ordered GaP0.625Sb0.375 (space group Pm, No. 6)
functional: PBEsol
ΔE_f: -0.24 eV atom⁻¹

ordered Ge0.3Si0.7 (space group Imm2, No. 44), ε_[010] = -0.5%, uniaxial
functional: PBEsol
remark: without LO-TO splitting
highest Γ-point phonon frequency: 493 cm⁻¹
measured: Ge0.3Si0.7 (alloy, Fd-3m): highest zone-centre phonon = 499 cm⁻¹ (film, Raman)

NbGaO4 (space group F-43m, No. 216), ε_[110] = +0.75%, uniaxial
functional: N12
remark: without LO-TO splitting
highest Γ-point phonon frequency: 1017 cm⁻¹

FeCaO2 (space group P4/mmm, No. 123)
functional: r2SCAN+rVV10
ΔE_f: -2.31 eV atom⁻¹

Mo4TiNb2 (space group R3m, No. 160)
functional: PBEsol
volume per atom: 15.9 Å³/atom

W2V (space group I4/mmm, No. 139), [001]–[110] shear strain: +3%
functional: PBEsol
remark: without LO-TO splitting
highest Γ-point phonon frequency: 310 cm⁻¹

Sc2N (space group P-3m1, No. 164), lattice fixed to that of Sc2O
functional: LDA
electronic density of states near the Fermi level (within about 0.2 eV): 0.972 states/eV per atom
mean Fermi velocity ⟨v_F⟩: 2.387 10⁵ m/s

CdAlB4 (space group Immm)
functional: PBEsol+D3
electronic density of states near the Fermi level (within about 0.2 eV): 0.145 states/eV per atom